DFT results

Task: estimate the derived from perturbation theory for the dielectric response (r2SCAN) result for triclinic NaNbBr3Cl5 in No. 1.
Answer: partial birefringence n_γ − n_β 0.442

Task: estimate the r2SCAN result for orthorhombic vanadium nitride V2N in No. 58.
Answer: mean atomic volume 10.3 A^3/atom

Task: estimate the r2SCAN+rVV10 result for hexagonal CsBSe2 in No. 174.
Answer: calculated density 3.18 g cm⁻³, signed distance to the hull of all other phases (positive above) 74 meV/atom and cohesive energy of the solid 3.86 eV per atom

Task: estimate the r2SCAN result for tetragonal rubidium scandium indium oxide Rb2ScInO4 in No. 82.
Answer: calculated density 4.25 g cm⁻³, signed distance to the hull of all other phases (positive above) 43 meV/atom and cohesive energy of the solid 4.70 eV per atom

Task: estimate the HSE06 result for BaThBr6 in Pmma.
Answer: calculated smallest direct gap 4.01 eV

Q: What does r2SCAN give for hexagonal intermetallic Sc2Os3Al in No. 194?
A: The calculated density is 11.55 g cm⁻³, the signed distance to the hull of all other phases (positive above) is 37 meV/atom, the cohesive energy of the solid is 6.49 eV per atom and the DOS(E_F) is 0.87 per eV per atom.

Task: estimate the r2SCAN result for monoclinic NiSi2P3 in No. 8 (NSP calculation).
Answer: mean atomic volume 17.1 A^3/atom

Task: estimate the r2SCAN result for cubic intermetallic LiPdBi in No. 216.
Answer: mean atomic volume 21.1 A^3/atom

Task: estimate the DD-r2SCANH with spin-orbit coupling result for orthorhombic Cu2ZnGeO4 in No. 31.
Answer: calculated E_gap 1.53 eV

Task: estimate the r2SCAN result for tetragonal ytterbium copper germanide YbCu2Ge2 in No. 139.
Answer: r2SCAN square-wire resistivity ρ (w = 8 nm, T = 300 K) 17.5 μΩ cm

Task: estimate the PBEsol result for trigonal iridium telluride IrTe2 in No. 164.
Answer: formation energy -0.26 eV per atom

Task: estimate the r2SCAN+D3 result for monoclinic NaNH2 in No. 15.
Answer: formation energy -0.43 eV per atom
When NaNH2 (Fddd) is measured, the formation enthalpy is -124 kJ/mol (at 298 K, from a table of selected values).